Simulation summary

tetragonal Rh₂LuAs₂ (space group P4/nmm, #129); DFT-PBE; density of states within about 0.2 eV of the Fermi energy: 0.501 states/eV per atom
orthorhombic AgIrW₂ (space group Pmm2, #25), at 6 GPa; DFT-PBEsol; density of states within about 0.2 eV of the Fermi energy: 0.658 states/eV per atom; mean Fermi speed: 3.911 10⁵ m/s
monoclinic GaInTe₃ (space group Cc, #9), on the lattice of InSbTe3; DFT-PBE; mean distance to the closest neighbouring atom: 2.688 Å; average of the 5 shortest interatomic distances from the Ga site: 2.914 Å
MgZnSnO4 (space group Imma), at 6 GPa; HSE06@PBE; calculated electronic band gap: 3.5 eV
cubic CoMnTe (space group F4̄3m, #216); DFT-PBE; volume per atom: 17 Å³ per atom
orthorhombic Ru₂Y₂GeSi (space group Pmn2₁, #31); RPBE; calculated electronic band gap: 0.0 eV
Ge2SbGaTe5 (space group P3m1), +2% biaxial strain in the (0001) plane; rev-vdW-DF2; volume per atom: 29 Å³ per atom
orthorhombic Co₃Fe₂Mn (space group Cmmm, #65); DFT-PBE; crystal density: 8.122 g cm⁻³; mean distance to the closest neighbouring atom: 2.465 Å; lattice parameter a: 4.047 Å; unit-cell parameter b: 12.15 Å; unit-cell edge length c: 2.856 Å; average of the 12 shortest interatomic distances from the Co site: 2.601 Å
orthorhombic Ru₂Cl₃I₃ (space group Amm2, #38); DFT (LDA); calculated electronic band gap: 0.0 eV
monoclinic V₄GeSn₃ (space group Cm, #8); DFT-r2SCAN; density of states within about 0.2 eV of the Fermi energy: 0.818 states/eV per atom
trigonal SnSi₅C₄Ge₂ (space group P3m1, #156), -2.4% uniaxial strain along [1-100]; DFT-PBE; density of states within about 0.4 eV of the Fermi energy: 0.189 states/eV per atom; σ_uniaxial (tensile > 0): -2.908 GPa
trigonal GaScYN₃ (space group P3m1, #156); DFT-PBEsol; calculated minimum direct band gap: 1.677 eV
V6O13 (space group C2/m), -1% biaxial strain in the (001) plane; DFT-PBE; calculated electronic band gap: 0.0 eV [measured: unstrained V6O13 (phase not stated): band gap 0.12 eV (100 K, insulating phase, approximate, angle-integrated photoemission gap, soft X-ray photoemission)]
cubic Mg₃P₂ (space group Pn3̄m, #224); DFT (LDA); volume per atom: 21 Å³ per atom [measured: volume 20.75 Å³/atom (diffraction)]
tetragonal TiZrHf₂S₈ (space group P4̄2m, #111); DFT (LDA); lattice parameter a: 6.080 Å; unit-cell edge length c: 6.140 Å; crystal density: 5.505 g cm⁻³; mean distance to the closest neighbouring atom: 2.431 Å; shortest center-to-vertex distance in the Zr coordination polyhedron: 2.565 Å; largest Zr–ligand distance in the first coordination shell: 2.737 Å
Zn5Se2Te3 (space group R3m); PET-OMAD-S (machine-learned potential); Hill-averaged shear modulus GH: 24.32 GPa; E_VRH: 63.34 GPa; C11: 92.05 GPa; C12: 36.48 GPa; C13: 31.29 GPa; C33: 98.19 GPa
tetragonal VBiO₄ (space group P4/nbm, #125); MACE-MPA-0 (machine-learned potential); volume per atom: 13 Å³ per atom [measured: VBiO4 (Pbcn): volume 13.51 Å³/atom (diffraction)]
V2S3Se (space group P-6m2); r²SCAN+rVV10; density of states within about 0.4 eV of the Fermi energy: 0.286 states/eV per atom; spin polarization P close to the Fermi level: -23.94 %; largest single-site spin moment (m_max): 1.008 μ_B
tetragonal Ti₂CsP₂ (space group I4/mmm, #139); SCAN (remark: doubtful: it includes the strain energy of another functional's geometry); enthalpy of formation: -0.9 eV atom⁻¹
tetragonal HgCs₂F₄ (space group I4/mmm, #139); DFT-PBEsol; lattice parameter a: 4.650 Å; unit-cell edge length c: 14.30 Å; crystal density: 5.825 g cm⁻³; mean distance to the closest neighbouring atom: 2.447 Å [measured: a = 4.625 Å (single crystal, single-crystal diffraction)]
tetragonal AuCsCl₃ perovskite (space group I4/mmm, #139), +0.8% uniaxial strain along [001]; DFT-PBEsol; lattice parameter a: 7.316 Å; unit-cell edge length c: 10.91 Å; crystal density: 4.959 g cm⁻³; mean distance to the closest neighbouring atom: 2.592 Å; shortest center-to-vertex distance in the Au coordination polyhedron: 2.296 Å; largest Au–ligand distance in the first coordination shell: 2.332 Å [measured: unstrained AuCsCl3 (K7_6, I4/mmm): a = 7.51, c = 10.89 Å]
tetragonal MgPb₂F₆ (space group I4/mmm, #139); DFT-PBE; calculated minimum direct band gap: 4.797 eV
In2Sb2SeS2Te3, sheet; DFT-PBEsol; work function Φ: 5.1 eV
ScAgS2 (space group R3m); DFT (LDA); average electron effective mass: 0.64 m_e